[r²SCAN] Al1 B1 N2 (P4̄m2, #115), -1.5% biaxial strain in the (001) plane: mean electron mass = 0.41 electron masses
[vdW-DF-cx] elpasolite Cs₂NaYF₆ (Fm3̄m, #225): calculated band gap = 7.19 eV
[PBEsol] Ni1 Si4 Ti2 W1 (Pm, #6): density of states within about 0.2 eV of the Fermi level = 0.475 states/eV per atom
[AM05] As1 B3 P1 Sb1 (P3m1, #156): calculated smallest direct gap = 1.467 eV
[PBE] Ag2 Nb1 O6 Ta1 (R3, #146): elastic Debye temperature = 309.7 K
[LAK] Cs2NaI3 (P-3m1): calculated smallest direct gap = 4.029 eV
[PBE] Ag1 Li1 Nb1 O6 Ta1 (R3, #146): mean electron mass = 1.80 electron masses
[PBEsol] In2 Pt3 (P6₃/mmc, #194), -0.75% uniaxial strain along [0001]: calculated band gap = 0.00 eV [experimental value: unstrained In2 Pt3 (P63/mmc): band gap = 0 eV (a metal, no gap)]
[PBE] Ge2SiP3, sheet, +1.5% biaxial strain in its plane: energy relative to the unstrained cell = 4.228 meV/atom, mean in-plane stress, positive in tension = 1.408 N/m
[PBE0] ordered W₀.₅Mo₀.₅S₂, ultrathin sheet: electron affinity = 3.69 eV
[PET-OMat-S (machine-learned potential)] Ge1 Pd1 Pt1 (I4̄m2, #119): bulk modulus = 155 GPa
[r²SCAN] hcp Ni: lowest optical phonon at the zone centre (negative if imaginary) = 111.1 cm⁻¹
[r²SCAN] ordered ZnS₀.₅Se₀.₅ (Pmn2₁, #31), +1.6% biaxial strain in the (010) plane: lattice constant a = 3.963 Å, lattice constant b = 6.681 Å, lattice constant c = 6.505 Å, density = 4.662 g/cm³, mean distance to the nearest neighbour = 2.374 Å, shortest distance from Zn to its first shell of neighbours = 2.337 Å
[optB88-vdW] 1T-IrTe₂, +3% biaxial strain in the (0001) plane: density of states within about 0.2 eV of the Fermi level = 0.729 states/eV per atom, mean Fermi velocity = 4.436 10⁵ m/s, energy relative to the unstrained cell = 20.75 meV/atom, mean in-plane stress, positive in tension = 3.999 GPa
[SCAN] Ca1 Hf1 O6 Ru2 (R32, #155): calculated band gap = 0.00 eV
[r²SCAN] rock-salt SnSb (Fm-3m): elastic constant C44 = 20.58 GPa, Poisson's ratio (Hill average) = 0.274, longitudinal speed of sound in a polycrystal = 3.770 km/s, transverse speed of sound in a polycrystal = 2.102 km/s, elastic Debye temperature = 227.0 K [experimental value: SnSb (rhombohedral, incommensurately modulated superlattice, R-3m): Debye temperature = 208 K (calorimetric, specific heat)]